DFT results

Compound & Space group & System & observed & Theory & Remark & Result \\
\hline
Hf2Pd & Fm-3m, cubic & - & - & rev-vdW-DF2 & - & lowest optical phonon at the zone centre (negative if imaginary) 134.0 cm⁻¹ \\
ZrSiO4 & I-4m2 & - & ZrSiO4 (amorphous): band gap = 6.0 eV & HSE06@PBE & - & calculated band gap 5.4 eV \\
GeBrI & - & two-dimensional structure & - & DFT-r2SCAN & doubtful & ionization potential 6.7 eV \\
Ga5AlAs6 & P31m, trigonal & - & - & HSE06@PBE & - & calculated band gap 1.4 eV \\
HfTi6C2N5 & R3m & -3.6% biaxial strain in the (0001) plane & - & DFT-PBEsol & - & strain normal to the (0001) plane 2.505 % \\
PtRu2Ir3Si3 & Amm2, orthorhombic & - & - & DFT-PBE & doubtful: it includes the strain energy of another functional's geometry & formation energy -0.3 eV per atom \\
cubic K3Sb & - & external pressure of 1.5 GPa & K3Sb (Fm-3m) at ambient pressure: volume = 38.29 Å³/atom (diffraction) & DFT-PBEsol & - & volume 34 Å³ per atom \\
Sc2YLaO6 & Cm, monoclinic & biaxial ε_∥ = +2%, (001) plane & - & SevenNet-0 (machine-learned potential) & - & energy relative to the unstrained cell 2.665 meV/atom; mean in-plane stress, positive in tension 1.556 GPa \\
LiNbO3-type SnMnO3 & - & - & - & DFT-PBEsol & without LO-TO splitting & highest zone-center phonon frequency 620 cm⁻¹ \\
La2O3 & P-3m1, trigonal & - & band gap = 5.4 eV (single crystal, optical absorption edge) & GW (G0W0@PBE) & - & calculated band gap 5.6 eV \\
SrCaRu2O6 & Imm2 & - & - & DFT-r2SCAN & - & density of states within about 0.2 eV of the Fermi level 0.282 states/eV per atom; spin polarisation near the Fermi level -99.87 %; largest spin moment on one atom 1.437 μB \\
Cd7Sb & P4/mmm, tetragonal & in the Cd7Ge lattice & - & DFT-PBEsol & doubtful & density of states within about 0.2 eV of the Fermi level 0.400 states/eV per atom \\
ZrSSe & - & sheet, on the lattice of PtSSe & - & DFT-HSE06 & doubtful & electron affinity 5.0 eV \\
rutile SnO2 & - & uniaxial strain ∥ [001]: -0.75% & - & DFT-PBE & - & mean transverse strain 0.275 % \\
Mn2Al2Ca4O11 & P4/mmm, tetragonal & - & - & DFT-r2SCAN & not the ground state & net magnetic moment 0.3 μB per atom \\
Ba3TaTi2O9 & P4/mmm & +2% uniaxial strain along [110] & - & DFT-PBE & - & density of states within about 0.4 eV of the Fermi level 0.191 states/eV per atom; spin polarisation near the Fermi level 18.63 %; energy relative to the unstrained cell 4.045 meV/atom; uniaxial stress, positive in tension 4.920 GPa \\
ZrO2 & Pca21 & +0.8% uniaxial strain along [001] & - & r2SCAN+rVV10 & doubtful & mean electron effective mass 1.30 electron masses \\
CdMgSSe & R3m & - & - & DFT-PBEsol & - & volume 25 Å³ per atom \\
W3MoGe3Si5 & P4mm & - & - & WC & - & density of states within about 0.4 eV of the Fermi level 0.167 states/eV per atom \\
HfAl2SrO6 & Imm2, orthorhombic & biaxial ε_∥ = +3%, (100) plane & - & DFT-PBE & - & longest distance from Al to its first shell of neighbours 2.186 Å; strain normal to the (100) plane -1.618 % \\
hexagonal MgB2 & - & uniaxial strain ∥ [1-100]: +1.5% & - & DFT-PBE & - & density of states at the Fermi level 0.235 states/eV per atom; mean Fermi velocity 8.426 10⁵ m/s; energy relative to the unstrained cell 2.569 meV/atom; uniaxial stress, positive in tension 5.915 GPa \\
zinc-blende ZnS & F-43m, cubic & - & volume = 19.78 Å³/atom (diffraction) & SevenNet-l3i5 (machine-learned potential) & - & volume 20 Å³ per atom \\
rock-salt LuS & - & - & - & SevenNet-l3i5 (machine-learned potential) & - & longitudinal speed of sound in a polycrystal 3.960 km/s; transverse speed of sound in a polycrystal 1.837 km/s; elastic Debye temperature 228.8 K \\
VNb & Cmmm, orthorhombic & biaxial ε_∥ = +2.4%, (010) plane & - & DFT-PBEsol & doubtful: the smearing may have much effect on the result & energy relative to the unstrained cell 11.75 meV/atom \\
CSi7 & Pm, monoclinic & - & - & DFT-PBEsol & - & bulk modulus 105 GPa \\
rock-salt CsCl & Fm-3m & - & density = 3.23 g/cm³ (halite type, high-temperature phase), a = 6.94 Å (β, NaCl type) & DFT-PBEsol & - & density 3.405 g/cm³; mean distance to the nearest neighbour 3.450 Å; lattice constant a 6.899 Å; mean distance from the Cs site to its 6 nearest neighbours 3.450 Å \\
Al3GaZn2O8 & Cm, monoclinic & +3% [010] uniaxial strain, lateral dimensions fixed & - & DFT (LDA) & - & mean electron effective mass 0.29 electron masses \\
Mo2Zr3N5 & R-3m, rhombohedral & biaxial ε_∥ = -1%, (0001) plane & - & DFT-PBEsol & - & strain normal to the (0001) plane 1.067 % \\
Mn & Im-3m, cubic & - & Mn (I-43m): shear modulus = 76.52 GPa (298 K); Mn (complex cubic, I-43m): Young's modulus = 201 GPa & optB88-vdW & not the ground state & density of states within about 0.2 eV of the Fermi level 2.085 states/eV per atom; mean Fermi velocity 2.791 10⁵ m/s; spin polarisation near the Fermi level 39.76 %; shear modulus (Hill average) 42.45 GPa; Young's modulus (Hill average) 120.2 GPa; elastic constant C11 241.9 GPa \\
GaCuOSe & P3m1, trigonal & in the CuGaOTe lattice & - & DFT-PBEsol & doubtful & mean Fermi velocity 3.331 10⁵ m/s \\
CoFe4 & Fmmm, orthorhombic & +3% [100] uniaxial strain, lateral dimensions fixed & - & PET-OMat-S (machine-learned potential) & - & energy relative to the unstrained cell 6.712 meV/atom; uniaxial stress, positive in tension 6.165 GPa \\
ε-Ti2N & P42/mnm, tetragonal & - & formation enthalpy = -397.4 kJ/mol (handbook value quoted as experimental) & DFT-PBEsol & - & formation energy -1.6 eV per atom \\